Computed values

Measurements on CuF2 (P21/c) find a formation enthalpy of -542.7 kJ/mol (298 K).
Task: estimate the HSEsol result for monoclinic CuF2 in P21/c.
Answer: enthalpy of formation -1.83 eV per atom

Q: What does PBE give for Ba2ZnV2O8 in P21/c?
A: The enthalpy of formation is -2.61 eV per atom.

Task: estimate the r2SCAN result for TlBiS2 in R-3m.
Answer: enthalpy of formation -0.49 eV per atom

Measurements on Zn2SiO4 (R-3) find a formation enthalpy of -2.4233 eV/atom (298 K).
Q: What does r²SCAN+D3 give for Zn2SiO4 in R-3?
A: The enthalpy of formation is -2.27 eV per atom.

Experiment gives FeB (Pnma) a formation enthalpy of -71.1 kJ/mol (orthorhombic, 298.15 K).
Q: What does vdW-DF-cx give for beta-FeB?
A: The enthalpy of formation is -0.42 eV per atom.

Q: What does MS2 give for Li2Pt3B in P4332?
A: The enthalpy of formation is -0.49 eV per atom.

In the lab, PtS2 (P-3m1) shows a formation enthalpy of -110.5 kJ/mol (298 K).
Task: estimate the PET-MAD (a learned potential that was trained on r²SCAN), at its own relaxed structure and not DFT's result for 1T-PtS2 in P-3m1.
Answer: enthalpy of formation -0.46 eV per atom

Q: What does LDA give for bixbyite-type Tm2S3?
A: The enthalpy of formation is -2.16 eV per atom.

In the lab, Y5Pb3 (P63/mcm) shows a formation enthalpy of -519 kJ/mol (give or take 0.037, by direct synthesis calorimetry).
Q: What does MACE-MPA-0 (a learned potential that was trained on PBE), at its own relaxed structure and not DFT's give for Y5Pb3 in P63/mcm?
A: The enthalpy of formation is -0.59 eV per atom.

Experimentally, Na2WO4 (Fd-3m) has a formation enthalpy of -1547 kJ/mol (cubic, 298 K).
Task: estimate the r2SCAN result for cubic Na2WO4.
Answer: enthalpy of formation -2.32 eV per atom

Experiment gives HfPt (Cmcm) a formation enthalpy of -226 kJ/mol, or -1.171 eV/atom (experimental value quoted from Gachon et al.).
Q: What does LDA give for B33 HfPt?
A: The enthalpy of formation is -1.13 eV per atom.

Task: estimate the RPBE result for K2Ce(PO4)2 in I41/amd.
Answer: enthalpy of formation -2.44 eV per atom